Calculated properties

According to r2SCAN, elpasolite K2NaFeF6 has a maximum local magnetic moment of 4.02 μB, a magnetisation μ0M of 0.00 T and a lowest energy among non-FM spin configurations, referenced to FM of -1 meV per magnetic atom. At the HSE06 level, Cu5Fe3Cr2S10 in #1 shows a maximum local magnetic moment of 3.68 μB and a magnetisation μ0M of 0.00 T. According to r2SCAN+U, Fe3Al2B3O12 in Ia-3d has a maximum local magnetic moment of 4.04 μB, a magnetisation μ0M of 0.00 T and a lowest energy among non-FM spin configurations, referenced to FM of -12 meV per magnetic atom. According to r2SCAN+U, Pb2NiO4 in #2 has a maximum local magnetic moment of 1.68 μB, a magnetisation μ0M of 0.00 T and a lowest energy among non-FM spin configurations, referenced to FM of -1 meV per magnetic atom. In the lab, ScFe4Al8 (I4/mmm) shows an ordered moment of 1.23 μB (single crystal, for Fe, 8 K, single-crystal neutron diffraction). According to PBE, ScFe4Al8 in #139 has a maximum local magnetic moment of 1.38 μB, a magnetisation μ0M of 0.00 T, a modulus of the electron spin polarization P(EF) of 0.0 % and a lowest energy among non-FM spin configurations, referenced to FM of 0.0 meV per magnetic atom. Experiment gives K2FeF5 (Pna21) an ordered moment of 3 μB (for Fe, extrapolated to 0 K). At the r2SCAN+U level, K2FeF5 in #123 shows a maximum local magnetic moment of 4.04 μB, a magnetisation μ0M of 0.00 T and a lowest energy among non-FM spin configurations, referenced to FM of -55 meV per magnetic atom. According to r2SCAN+U, Ca2Hg2FeO5 in #160 has a maximum local magnetic moment of 3.70 μB, a magnetisation μ0M of 0.00 T and a lowest energy among non-FM spin configurations, referenced to FM of -102 meV per magnetic atom. According to r2SCAN+U, TlFe2CrO6 in #146 has a maximum local magnetic moment of 3.95 μB, a magnetisation μ0M of 0.32 T and a lowest energy among non-FM spin configurations, referenced to FM of -157 meV per magnetic atom. According to PBE, Li2SbO4 in #74 has a maximum local magnetic moment of 0.38 μB, a magnetisation μ0M of 0.15 T, a modulus of the electron spin polarization P(EF) of 100 % and a lowest energy among non-FM spin configurations, referenced to FM of 10 meV per magnetic atom. According to r2SCAN+rVV10, K2OsBr6 (potassium hexabromoosmate) in #14 has a maximum local magnetic moment of 1.26 μB, a magnetisation μ0M of 0.00 T and a lowest energy among non-FM spin configurations, referenced to FM of -9 meV per magnetic atom. In experiments on CuFe2O4 (phase not stated), the saturation magnetisation is 0.17 T (298 K). According to r2SCAN+rVV10, inverse spinel CuFe2O4 in Imma has a maximum local magnetic moment of 3.97 μB and a magnetisation μ0M of 1.73 T. According to r2SCAN+U, Na3Sr2Bi5Ni2O18 in #8 (remark: the magnetic order is undecided) has a maximum local magnetic moment of 1.67 μB, a magnetisation μ0M of 0.10 T, a modulus of the electron spin polarization P(EF) of 78 % and a lowest energy among non-FM spin configurations, referenced to FM of 0.0 meV per magnetic atom. At the r2SCAN+U+rVV10 level, Fe2ReCl10 in C2/m (remark: the magnetic order is undecided) shows a maximum local magnetic moment of 4.02 μB, a magnetisation μ0M of 0.27 T and a lowest energy among non-FM spin configurations, referenced to FM of -43.7 meV per magnetic atom. At the r2SCAN+rVV10 level, Mn4Rh3Te4 in #215 shows a maximum local magnetic moment of 4.13 μB, a magnetisation μ0M of 0.90 T, a modulus of the electron spin polarization P(EF) of 81 % and a lowest energy among non-FM spin configurations, referenced to FM of 35 meV per magnetic atom. As measured, Fe(SO4)(OH) (Pnma) has an ordered moment of 4.55 μB (for Fe, 4.2 K, neutron powder diffraction). According to r2SCAN+U, tavorite-type basic iron sulfate has a maximum local magnetic moment of 4.03 μB, a magnetisation μ0M of 0.00 T and a lowest energy among non-FM spin configurations, referenced to FM of -78.6 meV per magnetic atom. At the r2SCAN+U level, Ba4CoO5 in #63 shows a maximum local magnetic moment of 0.94 μB, a magnetisation μ0M of 0.00 T and a lowest energy among non-FM spin configurations, referenced to FM of -2 meV per magnetic atom. At the PBE level, Li3FeO4(O2) in P-4c2 shows a maximum local magnetic moment of 1.14 μB, a magnetisation μ0M of 0.00 T and a lowest energy among non-FM spin configurations, referenced to FM of -45 meV per magnetic atom. At the r2SCAN+U level, Cs2Co2O5 in #51 shows a maximum local magnetic moment of 2.77 μB, a magnetisation μ0M of 0.00 T and a lowest energy among non-FM spin configurations, referenced to FM of -451 meV per magnetic atom. At the PBE level, MnBO4 in #82 shows a maximum local magnetic moment of 1.44 μB, a magnetisation μ0M of 0.31 T and a lowest energy among non-FM spin configurations, referenced to FM of 0.0 meV per magnetic atom. Experimentally, MnF3 (monoclinic, C2/c) has an ordered moment of 4 μB (for Mn, 4.2 K). At the PBE+U level, MnF3 (manganese(III) fluoride) in #148 shows a maximum local magnetic moment of 4.07 μB, a magnetisation μ0M of 0.81 T and a lowest energy among non-FM spin configurations, referenced to FM of 52 meV per magnetic atom. According to r2SCAN, Fe4Co3Ge in #229 has a maximum local magnetic moment of 2.90 μB, a magnetisation μ0M of 2.09 T, a modulus of the electron spin polarization P(EF) of 60 % and a lowest energy among non-FM spin configurations, referenced to FM of 135 meV per magnetic atom. According to r2SCAN+rVV10, Cs2VTe3 in #12 has a maximum local magnetic moment of 0.86 μB, a magnetisation μ0M of 0.00 T and a lowest energy among non-FM spin configurations, referenced to FM of -20 meV per magnetic atom. At the r2SCAN+U level, Rb2MgCrF6 in #36 (remark: the magnetic order is undecided) shows a maximum local magnetic moment of 3.11 μB, a magnetisation μ0M of 0.33 T and a lowest energy among non-FM spin configurations, referenced to FM of 0.0 meV per magnetic atom. According to r2SCAN+U, brownmillerite Sr2MnAlO5 has a maximum local magnetic moment of 3.28 μB, a magnetisation μ0M of 0.00 T and a lowest energy among non-FM spin configurations, referenced to FM of -9 meV per magnetic atom. According to r2SCAN, UCo2 in #227 has a maximum local magnetic moment of 1.37 μB, a magnetisation μ0M of 0.23 T, a modulus of the electron spin polarization P(EF) of 20 % and a lowest energy among non-FM spin configurations, referenced to FM of 76 meV per magnetic atom. At the r2SCAN+U level, LaMn2AsF4 in #47 shows a maximum local magnetic moment of 3.99 μB, a magnetisation μ0M of 0.00 T and a lowest energy among non-FM spin configurations, referenced to FM of -106 meV per magnetic atom. According to PBE, Ag3GdCl6 in R-3 has a maximum local magnetic moment of 6.88 μB, a magnetisation μ0M of 0.18 T and a lowest energy among non-FM spin configurations, referenced to FM of 0.0 meV per magnetic atom. At the r2SCAN+U level, Sr2CrO4 in #139 shows a maximum local magnetic moment of 1.64 μB, a magnetisation μ0M of 0.00 T and a lowest energy among non-FM spin configurations, referenced to FM of -35 meV per magnetic atom. At the r2SCAN+U level, K2MnPdF6 in P4/mmm shows a maximum local magnetic moment of 4.24 μB and a magnetisation μ0M of 0.53 T. At the r2SCAN+U+rVV10 level, Mn2FeO3F in #46 shows a maximum local magnetic moment of 4.16 μB, a magnetisation μ0M of 0.00 T and a lowest energy among non-FM spin configurations, referenced to FM of -134 meV per magnetic atom. According to r2SCAN+U, Cs3MnCl5 in #140 (remark: the magnetic order is undecided) has a maximum local magnetic moment of 4.31 μB, a magnetisation μ0M of 0.18 T and a lowest energy among non-FM spin configurations, referenced to FM of 0.0 meV per magnetic atom. When MnNiRhSn (L2_1 Heusler, Fm-3m) is measured, the saturation moment per atom is 1.01 μB. At the r2SCAN level, MnNiRhSn in #216 shows a maximum local magnetic moment of 3.96 μB, a magnetisation μ0M of 0.99 T, a modulus of the electron spin polarization P(EF) of 55 % and a lowest energy among non-FM spin configurations, referenced to FM of 38 meV per magnetic atom.